With PET-OMat-S (machine-learned potential), we obtain for Ba₂TiRuO₆ [P4/mmm] (under biaxial strain of -1.5% in the (001) plane) a cell volume per atom of 13 A^3/atom. Calculations on MoRe [R3̄m] (under an applied pressure of 16 GPa) with GGA-PBE yield a cell volume per atom of 15 A^3/atom. Calculations on TaNbO₅ [Cm] with r2SCAN meta-GGA yield a cell volume per atom of 17 A^3/atom. With GGA-PBE, we obtain for Y2Ni12As7 [P-6] (+2% biaxial strain in the (0001) plane) a cell volume per atom of 14 A^3/atom. With PBE+D3(BJ), we obtain for ordered WS₀.₇₅Se₁.₂₅ [P3m1] a cell volume per atom of 19 A^3/atom. Calculations on ordered TiSe₀.₇₅Te₁.₂₅ [Pm] with r²SCAN+D3(BJ) yield a cell volume per atom of 26 A^3/atom. With EAM (force field), we obtain for CoNiCu₂ [P3m1] (under biaxial strain of -0.8% in the (0001) plane) a cell volume per atom of 11 A^3/atom. Calculations on Cr2WMoN4 [Pmm2] (+0.75% biaxial strain in the (001) plane) with GGA-PBEsol yield a cell volume per atom of 9 A^3/atom. With GGA-PBE, we obtain for Fe₂ScIn₃S₈ [R3̄m] a cell volume per atom of 21 A^3/atom. With MACE-MPA-0 (machine-learned potential), we obtain for ordered CuTa₀.₅Nb₀.₅O₃ [R3] (remark: doubtful) a cell volume per atom of 11 A^3/atom. Calculations on GaAl₂Sb₂As [Imm2] with CHGNet 0.3.0 (machine-learned potential) yield a cell volume per atom of 28 A^3/atom. With GGA-PBE, we obtain for K4HgCS [R3m] (+1% biaxial strain in the (0001) plane) a cell volume per atom of 31 A^3/atom. As measured, unstrained GaN (P63mc) has a volume of 11.52 Å³/atom (diffraction). With GFN1-xTB (tight binding), we obtain for wurtzite GaN (under biaxial strain of +2% in the (0001) plane) a cell volume per atom of 13 A^3/atom. With MACE-MPA-0 (machine-learned potential), we obtain for RhIr₃O₈ [Cmmm] (under biaxial strain of +1% in the (001) plane) a cell volume per atom of 11 A^3/atom. With PET-OMat-S (machine-learned potential), we obtain for MoRuSi [P6̄2m] a cell volume per atom of 14 A^3/atom. With GGA-PBE, we obtain for La3LuO6 [Pm] a cell volume per atom of 16 A^3/atom.